Simulation summary

Compound; Symmetry; Case; experimental value; Theory; Result
NbIrGe; Pnma; compare: structure; volume = 15.52 Å³/atom (diffraction); DFT (PBEsol); "V_PBEsol 15.36 Å3/atom; PBEsol formation energy -0.575 eV per atom"
D03-ordered triiron aluminide; -; compare: structure; formation enthalpy = -78 kJ/mol (assessed experimental data); DFT (PBEsol); "V_PBEsol 11.34 Å3/atom; PBEsol formation energy -0.164 eV per atom; largest magnetic moment on any atom in GGA-PBEsol 2.33 μ_B"